DFT results

HSE06+D3 predicts that Fe2MnGa in Fm-3m has a calculated band gap of 0.00 eV.
G0W0 from r²SCAN predicts that KIn(TeO3)2 in Pnma (on the r2SCAN structure) has a calculated band gap of 5.03 eV.
DD-r²SCANH with spin-orbit coupling predicts that matlockite-type BiOBr (using the r2SCAN-rVV10 relaxed structure) has a calculated band gap of 3.13 eV. Experiment gives BiOBr (P4/nmm) a band gap of 2.7 eV (matlockite, indirect, approximate value).
G0W0 from r²SCAN, plus r²SCAN's shift by spin-orbit coupling gives ThOS in P4/nmm (at the r2SCAN geometry) a calculated band gap of 2.51 eV. In the lab, it shows an optical gap of 2.22 eV (at an unstated temperature, by optical absorption, on a single crystal).
rev-vdW-DF2 gives Cs<sub>2</sub>ZnGe<sub>3</sub>S<sub>8</sub> in P2<sub>1</sub>/c (remark: it relaxed far from the starting structure) a calculated band gap of 1.92 eV. In the lab, Cs2ZnGe3S8 (phase not stated) shows a band gap of 3.32 eV.
HSE06 gives CsYTe<sub>3</sub>O<sub>8</sub> in R-3 (at the r2SCAN geometry) a calculated band gap of 4.65 eV.
r²SCAN+rVV10 predicts that Ca2MgSi2O7 in P-421m has a calculated band gap of 5.18 eV. Measurements on it find an optical gap of 7.0 eV (roughly, between 10 K and room temperature, from the excitation spectra of Eu²⁺).
r²SCAN0 predicts that CsCdAuS<sub>2</sub> in Cmme has a calculated band gap of 4.09 eV. When CsCdAuS2 (orthorhombic) is measured, the band gap is 3.06 eV.
HISS gives tetragonal LaOCl (at the r2SCAN geometry) a calculated band gap of 6.39 eV.
G0W0 from HSE06 predicts that Rb<sub>5</sub>Li<sub>6</sub>B<sub>11</sub>O<sub>22</sub> in C2 (at the r2SCAN geometry) has a calculated band gap of 8.17 eV.
LDA gives NaOsO3 in Pnma a calculated band gap of 0.00 eV. Measurements on it find a band gap of 0.1 eV (extrapolated to 0 K, by optical conductivity).
B3LYP predicts that beta-GeTe has a calculated band gap of 1.22 eV. In the lab, GeTe (R3m) shows an optical gap of 0.8 eV (crystalline, approximate absorption edge, probably Burstein-shifted above the true gap).
HISS predicts that zinc-blende MgS (at the r2SCAN geometry) has a calculated band gap of 5.09 eV.
G0W0 from PBE predicts that β-K2SO4-type Ba<sub>2</sub>SiO<sub>4</sub> (at the r2SCAN geometry) has a calculated band gap of 7.19 eV.
HSE06 predicts that CuNb3O8 in P21/c has a calculated band gap of 2.09 eV. In the lab, it shows a band gap of 1.3 eV (300 K).
r2SCAN predicts that CdI2-type MgI2 in P-3m1 has a calculated band gap of 4.20 eV.
G0W0 from r²SCAN, plus r²SCAN's shift by spin-orbit coupling gives Cs2CdGe3Se8 in P212121 (on the r2SCAN+rVV10 structure) a calculated band gap of 2.85 eV. Experiment gives Cs2CdGe3Se8 (P212121) a band gap of 2.49 eV (orthorhombic).
r²SCAN0 predicts that KGaSnSe<sub>4</sub> in I222 has a calculated band gap of 3.74 eV. Experimentally, KGaSnSe4 (γ, cubic, Pa-3) has a band gap of 2.1 eV.
revTPSS predicts that ZnAs in Pbca has a calculated band gap of 0.26 eV. As measured, it has a band gap of 0.9 eV (diffuse reflectance).
HSE06 gives Tl<sub>2</sub>Hg<sub>3</sub>S<sub>4</sub> in C2/c a calculated band gap of 2.50 eV. In experiments on it, the optical gap is 2.05 eV (at an unstated temperature).
PBE0 gives CaSi<sub>2</sub>B<sub>2</sub>O<sub>8</sub> in Pnma a calculated band gap of 8.41 eV.
r²SCANh predicts that skutterudite CoAs3 in Im-3 has a calculated band gap of 0.62 eV. Experimentally, it has a band gap of 0.25 eV (skutterudite, approximate).
AM05 gives perovskite SrGeO<sub>3</sub> a calculated band gap of 0.24 eV. In experiments on it, the band gap is 2.7 eV (cubic perovskite).
PBE0 gives hexagonal La<sub>2</sub>O<sub>2</sub>S in P-3m1 a calculated band gap of 4.81 eV.